Simulation summary

With r²SCAN, we obtain for Ca2HfTiO6 (P4/mbm) (remark: doubtful) an electron effective mass of 0.79 mₑ.
With PET-OMat-S (machine-learned potential), we obtain for the Cu-Ag-Zn compound Cu$_3$AgZn (C2/c, #15) a softest optical mode frequency at q = 0 (negative if unstable) of 50.85 cm⁻¹.
Calculations on the Fe-Pt-Ni compound Fe$_3$PtNi$_2$ (Pmma, #51) with HSE06 yield a calculated band gap of 0.00 eV.
With PBEsol, we obtain for HfNF (R-3m, #166) a compression modulus of 191 GPa.
Calculations on KLaBr4 (P4/mmm) with PBEsol yield a ΔH$_f$ of -2.06 eV per atom.
With PBEsol, we obtain for chromium oxide (CrO) (P-62m, #189) (remark: not the ground state) a net magnetic moment μ of 1.07 μ_B/atom.
Calculations on the Cr-Pd compound CrPd$_8$ (I4/mmm, #139) ((001)-layered antiferromagnetic order) with HSE06 yield a net magnetic moment μ of 0.00 μ_B/atom.
Calculations on CH$_4$N$_2$Se (P4/nmm, #129) (at 0.5 GPa) with MACE-MPA-0+D3(BJ) (machine-learned potential) (remark: doubtful: it relaxed to a cell whose proportions differ from the given one's by over 8%) yield a cell volume per atom of 11.6 Å³/atom.
With r²SCAN, we obtain for calcium chromium nitride (Ca$_2$CrN$_3$) (P-1, #2) a cell volume per atom of 13.6 Å³/atom. Experiment gives Ca2CrN3 (P-1) a volume of 13.78 Å³/atom (173 K, diffraction).
With PBEsol, we obtain for rhombohedral Cr$_2$Se$_3$ (ε$_{biax}$ = -1% in the (0001) plane) a DOS near E$_F$ (about ±0.2 eV) of 0.232 states/eV per atom, a degree of spin polarisation around E$_F$ of 83.38 %, a maximum local spin moment of 2.820 μ_B, a strain energy of 1.777 meV per atom and a ⟨σ$_∥$⟩ (tension positive) of -1.240 GPa. Measurements on unstrained Cr2Se3 (R-3) find an ordered moment of 2.6 μB (for Cr, 6.5 K, quoted from the magnetic structure study of Adachi et al.).
Calculations on titanium vanadium indium boride (TiV$_3$In$_2$B$_2$) (P3m1, #156) (in the unit cell of TiV$_3$In$_2$C$_2$) with HSE06 yield a calculated band gap of 0.00 eV.
With r²SCAN, we obtain for Sc2Hf2Pd9Pt3 (Fmm2) a calculated density of 13.08 g/cm3, a mean NN distance of 2.795 Å, a cell length a of 7.951 Å, a b-axis lattice constant of 7.973 Å and a length of lattice vector c of 15.94 Å.